1. Eu2GdO2Cl3 in C2/m, No. 12: GGA-PBE net magnetic moment 0.88 μB/atom
2. AgIrF6 in P42/mcm, No. 132: r2SCAN meta-GGA computed least direct gap 0.37 eV
3. C6P2O5 in P321, No. 150: r2SCAN+rVV10 volume 12.6 Å³/atom
4. yttrium(III) telluride (Y2Te3) in Immm, No. 71: r2SCAN meta-GGA computed band gap 0.00 eV
5. N2S3O in Cc: r2SCAN+D4 formation energy 0.13 eV/atom
6. VRhPt in Cmcm, No. 63: r2SCAN meta-GGA net magnetic moment 0.00 μB/atom
7. barium iodide (BaI2) in P-3m1, No. 164: r2SCAN meta-GGA volume 54.8 Å³/atom; vs lab value: BaI2 (Pnma): volume 42.18 Å³/atom (diffraction)
8. Sr4PbO5 in C2/m, No. 12: HSE06 hybrid DFT computed band gap 3.88 eV
9. Rb3WO3F3 in R3, No. 146: r2SCAN+rVV10 net magnetic moment 0.00 μB/atom
10. InAlN2 in I-42d, No. 122: r2SCAN+rVV10 volume 12.6 Å³/atom
11. Na3LiCo2O6 in P1: r2SCAN meta-GGA largest atomic moment 2.80 μB, magnetisation 0.00 T, lead of parallel spins over the best other order -300 meV per magnetic atom
12. SnSb3 in P-4m2, No. 115: r2SCAN meta-GGA volume 28.9 Å³/atom
13. AgFe3Cr2S8 in Imm2, No. 44: r2SCAN meta-GGA density 4.12 g/cm³, energy above competing phases 58 meV/atom, cohesive energy 4.03 eV/atom, states at Fermi level 0.27 per eV per atom
14. Lu2Ni3 in Cmce, No. 64: r2SCAN meta-GGA volume 16.3 Å³/atom
15. Ca2RuO3Cl in Cmcm, No. 63: r2SCAN+rVV10 largest atomic moment 0.56 μB, magnetisation 0.00 T, lead of parallel spins over the best other order -43 meV per magnetic atom
16. RbBiMgMnO6 in P312, No. 149: HSE06 hybrid DFT computed band gap 3.69 eV
17. ScInTe2 in P-3m1, No. 164: r2SCAN+rVV10 volume 30.7 Å³/atom
18. V2RuB2 in P4/mbm, No. 127: r2SCAN meta-GGA shear modulus 186 GPa, Young's modulus 460 GPa
19. KLiSi2O5 in P21, No. 4: r2SCAN meta-GGA computed band gap 5.56 eV
20. Mn2TaAl in Fm-3m: r2SCAN meta-GGA net magnetic moment 1.15 μB/atom
21. Ba3MnFe2O9 in P63mc, No. 186: r2SCAN meta-GGA density 6.33 g/cm³, energy above competing phases 8 meV/atom, cohesive energy 5.32 eV/atom
22. 3R-CuRhO2, pH: 7: a Pourbaix diagram (r2SCAN, with tabulated energies of ions and oxides) driving force to decompose in water at pH 7 and 1.23 V 0.23 eV per atom, share of its atoms other than O and H that dissolve or leave as gas at pH 7 and 1.23 V 0.0 %, volume of the solids with oxygen that it turns into at pH 7 and 1.23 V, over its own 1.1
23. CsPbAs in R3m, No. 160: r2SCAN+rVV10 volume 37.0 Å³/atom
24. manganese tungstate (MnWO4) in F-43m, No. 216: r2SCAN+U net magnetic moment 0.00 μB/atom
25. CsCrF3 in P4/mbm: HSE06 hybrid DFT narrowing of the HSE06 gap on aligning the spins 0.74 eV, HSE06 gap with parallel spins 3.59 eV
26. Hg2Mn2OF6 in Fd-3m, No. 227: r2SCAN meta-GGA density 6.97 g/cm³, energy above competing phases 67 meV/atom, cohesive energy 3.54 eV/atom, states at Fermi level 0.27 per eV per atom
27. NaGaSe2 in I-42d: GGA-PBE volume 27.6 Å³/atom
28. delafossite copper tantalum nitride: r2SCAN meta-GGA density 9.14 g/cm³, energy above competing phases 147 meV/atom, cohesive energy 6.04 eV/atom
29. La3AlO6 in Cmc21, No. 36: HSE06 hybrid DFT computed least direct gap 5.89 eV, density 5.79 g/cm³, energy above competing phases 20 meV/atom
30. lithium aluminum telluride (LiAlTe2) in Cc, No. 9: DD-r2SCANH with spin-orbit coupling computed band gap 3.40 eV
31. fayalite (iron orthosilicate): r2SCAN+U largest altermagnetic splitting 0.03 eV, mean altermagnetic splitting 0.004 eV, lead of the best altermagnetic order over the best other 1.7 meV per magnetic atom
32. CsAuHg in P4/nmm, No. 129: r2SCAN meta-GGA volume 35.5 Å³/atom